Calculated properties

At the hybrid DFT (HSE06) level, FeIr4 [R-3m] shows a cell volume per atom of 13.8 Å3/atom.
According to SCAN+rVV10, SiGeCl4 [Pmn21] has a cell volume per atom of 27.7 Å3/atom.
At the r2SCAN+D4 level, beta-anhydrous magnesium chloride [P-3m1] shows a cell volume per atom of 22.1 Å3/atom. In the lab, MgCl2 (P-3m1) shows a volume of 22.68 Å³/atom (diffraction).
According to optPBE-vdW, MgO [Fm-3m] (+1.5% uniaxial strain along [111]) has a cell volume per atom of 9.7 Å3/atom. As measured, unstrained MgO (Fm-3m) has a volume of 9.34 Å³/atom (296 K, diffraction).
At the DFT (r2SCAN) level, Cr3Si-type Mo3Sn ((001) biaxial strain, ε = -3%) shows a cell volume per atom of 15.9 Å3/atom.
According to vdW-DF3-opt1, antiperovskite Ti3InN has a cell volume per atom of 14.4 Å3/atom.
At the r2SCAN+SOC level, Ta2GaC MAX phase (uniaxial strain ε = +1.2% along [1-100]) shows a cell volume per atom of 14.2 Å3/atom.
According to MACE-MPA-0 (machine-learned potential), 4H-Ag [P63/mmc] (+1.2% uniaxial strain along [11-20]) has a cell volume per atom of 18.1 Å3/atom. When unstrained Ag (P63/mmc) is measured, the volume is 18.04 Å³/atom (diffraction).
According to MS0, TaVN2 [P-6] has a cell volume per atom of 10.5 Å3/atom.
According to DFT-LDA, B2 RhGa [Pm-3m] has a cell volume per atom of 13.2 Å3/atom. In experiments on it, the volume is 13.55 Å³/atom (diffraction).
At the hybrid DFT (HSE06) level, TaHfMoRh [P4mm] shows a cell volume per atom of 16.9 Å3/atom.
At the DFT (r2SCAN) level, WNi4 [I4/m] (uniaxial strain ε = -2.4% along [110]) shows a cell volume per atom of 11.3 Å3/atom. As measured, unstrained WNi4 (I4/m) has a volume of 11.67 Å³/atom (diffraction).
At the DFT (PBEsol) level, tantalum diphosphide [C2/m] shows a cell volume per atom of 15.6 Å3/atom.
According to SOGGA, barium silicide [P4332] ((001) biaxial strain, ε = -1.2%) has a cell volume per atom of 24.0 Å3/atom. Experimentally, unstrained BaSi2 (P-3m1) has a volume of 25.20 Å³/atom (diffraction).
According to r2SCAN+SOC, Sc2AuGa3 [P3m1] has a cell volume per atom of 18.2 Å3/atom.
At the DFT (r2SCAN) level, SrPtCuZn [R3m] (uniaxial strain ε = +2.4% along [1-100]) shows a cell volume per atom of 21.6 Å3/atom.